DFT results

RbLiSe [F-43m, No. 216]; SevenNet-l3i5 (machine-learned potential); lowest optical phonon at the zone centre (negative if imaginary) 102.7 cm⁻¹
CoMnAs2 [Pmn21]; DFT (PBE); density of states within about 0.2 eV of the Fermi level 0.831 states/eV per atom; spin polarisation near the Fermi level -63.33 %; largest spin moment on one atom 1.506 μB
Mo3WSe8 [Pmm2, No. 25], biaxial ε∥ = -1.5%, (010) plane; PBE+D3(BJ); hole mass (harmonic mean over directions) 1.020 m_e; energy relative to the unstrained cell 6.757 meV/atom; mean in-plane stress, positive in tension -3.556 GPa
cubic Na3SbSe4, (001) in-plane biaxial strain of +2.4%, no out-of-plane cell relaxation; PBE+D3(BJ); energy relative to the unstrained cell 4.450 meV/atom; mean in-plane stress, positive in tension 1.211 GPa
La2Cl3I3 [Amm2, No. 38], -0.75% uniaxial deformation along [100]; PBE+D3(BJ); calculated smallest direct gap 1.858 eV
HfSeTe, atomically thin sheet; PET-MAD-S 1.6 (machine-learned potential); energy of formation -1.05 eV per atom
FeSe, atomically thin sheet, ε = +2% along the shortest lattice translation, zero transverse strain; DFT (LDA) (remark: doubtful; without LO-TO splitting); top optical phonon 349 cm⁻¹
MgSnGe2O4 [Cm, No. 8]; rev-vdW-DF2; energy of formation -1.55 eV per atom
ScInO3 [R-3], +0.5% biaxial strain in the (0001) plane; DFT (PBEsol); lowest optical phonon at the zone centre (negative if imaginary) 126.2 cm⁻¹; mean electronic relative permittivity 4.439; long-wavelength refractive index (mean over directions) 2.107; birefringence (extraordinary less ordinary index) -0.168
Li4Sr [P63/mmc, No. 194], -2.4% uniaxial deformation along [0001]; DFT (PBE); mean transverse strain 0.503 %
In5TlBi6 [P-4m2, No. 115]; PBE+D3(BJ) (remark: doubtful); density of states within about 0.4 eV of the Fermi level 0.324 states/eV per atom
cubic WO3, biaxial ε∥ = -1%, (110) plane; GW (G0W0 from LDA); calculated smallest direct gap 2.328 eV [experiment: unstrained WO3 (P21/c): smallest direct gap = 3.5 eV (direct optical gap, photoelectrochemical)]
BaSrNBr [R3m, No. 160], +1.2% uniaxial deformation along [0001]; DFT (PBEsol); volume 26.3 Å³ per atom
Cd2ZnCl6 [P-3m1, No. 164]; PBE+D4; mean electronic relative permittivity 3.520; long-wavelength refractive index (mean over directions) 1.876; birefringence (extraordinary less ordinary index) -0.167
TiAl3O6 [R3, No. 146], biaxial ε∥ = +0.75%, (0001) plane; rev-vdW-DF2; volume 9.3 Å³ per atom
Au6InSn [P4/mmm, No. 123]; LAK; volume 20.5 Å³ per atom
MnO [R-3m, No. 166], -2% uniaxial deformation along [11-20]; rigid-ion Morse (force field); volume 10.8 Å³ per atom [experiment: unstrained MnO (Fm-3m): volume = 10.98 Å³/atom (diffraction)]
In2PbP2 [Cmcm, No. 63]; PET-OMAD-S (machine-learned potential) (remark: without LO-TO splitting); top optical phonon 450 cm⁻¹
TiWC [P3m1], at 5 GPa; DFT (PBEsol); change in volume -1.854 %
GaAlBi2 [P-4m2, No. 115], +1% uniaxial deformation along [001]; PET-OMat-S+D3(BJ) (machine-learned potential); lowest optical phonon at the zone centre (negative if imaginary) 31.48 cm⁻¹
RuSi2 [Fm-3m, No. 225]; vdW-DF-cx; volume 15.3 Å³ per atom
zinc-blende SiSn; PET-OMat-S (machine-learned potential); volume 28.0 Å³ per atom
MnAu [Pm-3m, No. 221], at the lattice parameters of MnZn; AM05; density of states within about 0.4 eV of the Fermi level 0.621 states/eV per atom; largest spin moment on one atom 3.185 μB [experiment: unstrained MnAu (phase not stated): ordered moment = 4.6 μB (for Mn, neutron diffraction)]
In [Im-3m]; DFT (PBE); density of states within about 0.2 eV of the Fermi level 0.470 states/eV per atom; mean Fermi velocity 14.52 10⁵ m/s; elastic constant C11 35.78 GPa; elastic constant C12 36.67 GPa; elastic constant C44 9.49 GPa
Hf3ZrO8 [Pmm2, No. 25]; DFT (LDA); volume 10.6 Å³ per atom
Sc2BiAlO6 [R3, No. 146], -2% uniaxial deformation along [0001]; DFT (PBEsol); mean transverse strain 0.534 %
TaCrN2 [P4/mmm]; DFT (r2SCAN) (remark: doubtful); mean Fermi velocity 6.420 10⁵ m/s
Pt5TlSi [P4/mmm], +1.5% biaxial strain in the (001) plane; AM05; density of states within about 0.2 eV of the Fermi level 0.529 states/eV per atom
MgCd2ZnSe4 [P1, No. 1]; DFT (r2SCAN); mean electron mass 0.13 electron masses
Bi2VAsO8 [I-4, No. 82], biaxial ε∥ = +1.6%, (110) plane; DFT (PBE); lattice constant c 12.00 Å; density 6.958 g/cm³; mean distance to the nearest neighbour 1.851 Å; strain normal to the (110) plane -1.350 %
SnGeSi2O8 [Imm2, No. 44]; DFT (PBEsol); volume 9.3 Å³ per atom
PtPd [I41/amd], +3.6% shear strain between [001] and [110]; PET-OMAD-S (machine-learned potential); energy relative to the unstrained cell 4.450 meV/atom; shear stress 2.731 GPa